NaBiSTe (R3m) | HSE | theoretical minimum direct band gap 2.124 eV
CdHfN2 (P3m1), fixed ZnHfN2 cell | B3PW91 | theoretical minimum direct band gap 3.428 eV
C4H10N2O4 (P2_12_12_1) | DD-r2SCANH | theoretical minimum direct band gap 9.228 eV [experiment: optical gap 5.1 eV (single crystal, UV-vis absorbance and diffuse reflectance edge)]
C7H5BrO2 (P21) | DD-r2SCANH | theoretical minimum direct band gap 4.544 eV
C40H60N2O6 (P-1) | rVV10 | theoretical minimum direct band gap 1.226 eV [experiment: C40H60N2O6 (P-1): optical gap 1.91 eV (film, optical absorption)]
Mg3Hg2S3Te2 (I-4m2) | HSE | theoretical minimum direct band gap 1.277 eV
In6GaSb7 (R3) | HSE | theoretical minimum direct band gap 0.336 eV | orientationally averaged effective hole mass (harmonic average) 0.050 m₀
Al4CO4 (Cmc2_1), uniaxial [001] strain of +1.5% | DFT-LDA | theoretical minimum direct band gap 3.852 eV
AgCN (R3m), +1% biaxial strain in the (11-20) plane, other dimensions held | DFT-LDA (remark: doubtful: it relaxed to a cell whose proportions differ from the given one's by over 8%) | theoretical minimum direct band gap 2.859 eV
B7P2AsSb4 (R3m) | r²SCAN | theoretical minimum direct band gap 0.864 eV
HfGeN2O (Cc), ε_biax = -1.5% in the (001) plane, all other strains zero | HSE | theoretical minimum direct band gap 4.944 eV | E(ε) − E(0) 5.961 meV/atom | average in-plane stress (σxx + σyy)/2 (tensile > 0) -3.486 GPa
cyclododecasulfur (S), +1.5% isotropic strain within the (001) plane | evGW0@r2SCAN | theoretical minimum direct band gap 4.128 eV
zircon-type HfSiO4, uniaxial [001] strain of +1% | DD-PBE0 | theoretical minimum direct band gap 8.435 eV
PbZrO3 (Amm2) | AM05 | theoretical minimum direct band gap 2.924 eV
NaCdF3 (R3c), fixed NaHgF3 cell | B3PW91 | theoretical minimum direct band gap 5.651 eV
BeCdHgSe3 (P3m1), fixed BeCdHgS3 cell | M06-2X | theoretical minimum direct band gap 4.146 eV